{"compound": "wurtzite cadmium telluride", "space_group": "P63mc", "method": "Stillinger-Weber (force field)", "V/N [A^3/atom]": 34.4, "lab value": "CdTe (F-43m): volume = 34.01 Å³/atom (diffraction)"}
{"compound": "Cd2MgS3", "space_group": "P-3m1", "system": "+1.5% biaxial strain in the (0001) plane", "method": "PBEsol", "V/N [A^3/atom]": 19.3}
{"compound": "Y2ZnAl6", "space_group": "C2/m", "method": "PET-MAD-S 1.6 (machine-learned potential)", "V/N [A^3/atom]": 19.0}
{"compound": "NbTaMo4", "space_group": "P3m1", "method": "HISS", "V/N [A^3/atom]": 16.1}
{"compound": "ZnMgO2", "space_group": "P-6m2", "system": "at 1.5 GPa", "method": "WC", "V/N [A^3/atom]": 11.1}
{"compound": "AuAsTe4", "space_group": "C2/m", "system": "+1.5% uniaxial strain along [100]", "method": "HSE06", "V/N [A^3/atom]": 26.5}
{"compound": "Ag4PdCa", "space_group": "F-43m", "system": "+1% biaxial strain in the (111) plane", "method": "HSE06", "V/N [A^3/atom]": 19.9}
{"compound": "VSrO2", "space_group": "C2/m", "method": "PBEsol", "V/N [A^3/atom]": 12.2}
{"compound": "Cu2GeS3", "space_group": "Imm2", "system": "-2.25% uniaxial strain along [010]", "method": "vdW-DF-cx", "V/N [A^3/atom]": 18.4}
{"compound": "sodium hexasulfide (NaS3)", "space_group": "Imm2", "method": "HSE06", "V/N [A^3/atom]": 23.6}
{"compound": "NbTa2S6", "space_group": "Cm", "method": "optPBE-vdW", "V/N [A^3/atom]": 20.3}
{"compound": "Hf3In", "space_group": "Fmmm", "method": "PBEsol", "V/N [A^3/atom]": 21.1}
{"compound": "Mn2SnTe4", "space_group": "Cmmm", "method": "r2SCAN", "remark": "not the ground state", "V/N [A^3/atom]": 28.4}
{"compound": "ScLuSe2", "space_group": "P4/mmm", "method": "PBEsol", "V/N [A^3/atom]": 20.6}
{"compound": "Ag3CuNi", "space_group": "Cm", "system": "at 4 GPa", "method": "EAM (force field)", "V/N [A^3/atom]": 14.8}
{"compound": "Cd5SSe3Te", "space_group": "R3m", "system": "-1.2% uniaxial strain along [11-20]", "method": "HSE06", "V/N [A^3/atom]": 29.3}